DFT results

compound & symmetry & system & functional & remark & result & measured \\
\hline
Cu2Te & Cmcm & +2% biaxial strain in the (010) plane & r2SCAN+D4+SOC & - & V/N 19.8 Å³ per atom & - \\
Zn5PbSe2Te4 & P3m1 & - & PET-OMat-S (machine-learned potential) & without LO-TO splitting & highest optical phonon frequency at Γ 195 1/cm & - \\
AlRu2Nb & P4/mmm & P4/mmm configuration, 33% heteroatomic pairs & RPA@r2SCAN & - & ΔE relative to the Fm-3m configuration 83.67 meV/atom & - \\
Cd2Zn3Ga3 & R32 & +2% biaxial strain in the (0001) plane & HSE & doubtful & N(E) within ~0.2 eV of EF 0.252 states/eV per atom & - \\
C16H6N4O4 & P21 & at 1.5 GPa & PBE0 & - & calculated minimum direct energy gap 2.739 eV & - \\
ZrLiNO & Pmmn & - & GGA-PBEsol & doubtful & harmonic average of the effective mass of holes over crystal directions 0.456 mₑ & - \\
ScF3 & Pm-3m & - & MACE-MPA-0 (machine-learned potential) & - & V/N 16.9 Å³ per atom & volume = 16.15 Å³/atom (300 K, diffraction) \\
Ga6NiCa & P4/mmm & - & GGA-PBEsol & - & bulk modulus B0 78 GPa & - \\
CdAg3 & Pm-3m & - & HSE03 & - & N(E) within ~0.2 eV of EF 0.233 states/eV per atom; average electron speed at the Fermi level 15.46 10⁵ m/s & - \\
NbLiF6 & R-3 & - & GGA-PBEsol & - & V/N 14.8 Å³ per atom & - \\
PbSr4Se5 & I4/mmm & - & GGA-PBEsol & - & V/N 29.6 Å³ per atom & - \\
AsPTe3 & C2/m & - & HSE06+D3(BJ) & - & calculated Eg 0.20 eV & - \\
Ti2TaMoC3 & P-1 & -0.5% biaxial strain in the (010) plane & HSE & - & calculated Eg 0.00 eV & - \\
B2PAs & I-42d & - & GGA-PBEsol & - & elastic stiffness coefficient c33 310.1 GPa; elastic stiffness coefficient c44 168.2 GPa; Poisson's ratio (Hill) 0.144; empirically estimated Vickers hardness 21.89 GPa; vL (polycrystal) 9.084 km s⁻¹; shear sound speed (polycrystalline) 5.859 km s⁻¹ & - \\
gamma-TeO2 & P212121 & -1% uniaxial strain along [001] & r²SCAN & - & calculated Eg 3.44 eV & unstrained TeO2 (P41212): band gap = 3.58 eV (powder, 295 K, diffuse reflectance) \\
AlHgZr2 & I4/mmm & - & PET-OMat-S (machine-learned potential) & - & shear modulus (VRH average) 32.43 GPa; E_Hill 87.74 GPa; relative total energy (P4/mmm phase taken as zero) 31.17 meV/atom; Poisson's ratio (Hill) 0.353; vL (polycrystal) 4.130 km s⁻¹; shear sound speed (polycrystalline) 1.970 km s⁻¹ & - \\
L1₂-ordered AgPt3 & - & +1.5% strain applied along the [111] axis & r²SCAN & - & N(E) within ~0.2 eV of EF 0.894 states/eV per atom; average electron speed at the Fermi level 4.260 10⁵ m/s; elastic strain energy 2.293 meV/atom; applied uniaxial stress (σ > 0 for tension) 3.129 GPa & - \\
ordered Nb0.3Ta0.7 & C2/m & - & PET-MAD-S 1.6 (machine-learned potential) & - & bulk modulus B0 126 GPa & - \\
BiPbAu & P3m1 & - & HSE & - & calculated Eg 0.00 eV & - \\
Mn3IrRhSe8 & Cm & at 1 GPa & r²SCAN & not the ground state & total magnetic moment per atom 0.85 μB/atom & - \\
Al2Co2Ir2CuHf & P-4m2 & biaxially strained by +3% in the (001) plane & LAK & - & N(E) within ~0.2 eV of EF 0.327 states/eV per atom & - \\
AgGdO2 & P6_3/mmc & - & SevenNet-l3i5 (machine-learned potential) & - & shear modulus (VRH average) 26.51 GPa; E_Hill 73.24 GPa; elastic stiffness coefficient c11 148.7 GPa; elastic stiffness coefficient c12 60.69 GPa; elastic stiffness coefficient c13 74.30 GPa; elastic stiffness coefficient c33 236.2 GPa & - \\
PdCo2Se4 & P-1 & C2/m atomic arrangement & HSE & - & calculated Eg 0.00 eV & - \\
Al12Y & Fm-3m & - & HSE & - & N(E) within ~0.4 eV of EF 0.156 states/eV per atom & - \\
Mn2Al3Ga3 & C222 & +2.4% biaxial strain in the (001) plane, other dimensions held & HSE & - & total magnetic moment per atom 0.94 μB/atom & - \\
rock-salt CdTe & Fm-3m & -1.5% biaxial strain in the (111) plane & r²SCAN & - & unit cell dimension a 6.057 angstrom; density ρ 7.180 g/cm³; mean nearest-neighbor separation 3.028 angstrom; d_min(Cd–first shell) 3.028 angstrom; longest Cd–X distance (X = first-shell neighbor) 3.028 angstrom; strain perpendicular to the (111) plane 1.592 % & unstrained CdTe (F-43m): density = 5.85 g/cm³ (300 K) \\
CuCo4Ti & F-43m & at the lattice parameters of TiCo4Pt & GGA-PBEsol & doubtful & calculated Eg 0.00 eV & - \\
BiLaS & P4/nmm & biaxially strained by -2.4% in the (001) plane & v2-sregTM & doubtful: the k-mesh, or the interpolation on it, may be too coarse & N(E) within ~0.2 eV of EF 0.106 states/eV per atom & - \\
CsCdBiBr6 & P312 & - & r²SCAN & - & elastic stiffness coefficient c33 11.71 GPa; elastic stiffness coefficient c44 5.16 GPa; Poisson's ratio (Hill) 0.344; vL (polycrystal) 2.101 km s⁻¹; shear sound speed (polycrystalline) 1.023 km s⁻¹; ΘD (elastic) 98.54 K & - \\
Al4CuSb4Te & Cm & - & HSE & - & N(E) within ~0.2 eV of EF 0.227 states/eV per atom & - \\
GaCaAsO & P6_3mc & - & GGA-PBEsol & - & E_form -1.64 eV atom⁻¹ & - \\
Ba2SrHgO4 & P2/m & - & PET-OMat-S (machine-learned potential) & - & shear modulus (VRH average) 28.82 GPa; E_Hill 72.31 GPa; Poisson's ratio (Hill) 0.255; vL (polycrystal) 3.705 km s⁻¹; shear sound speed (polycrystalline) 2.126 km s⁻¹; ΘD (elastic) 257.3 K & - \\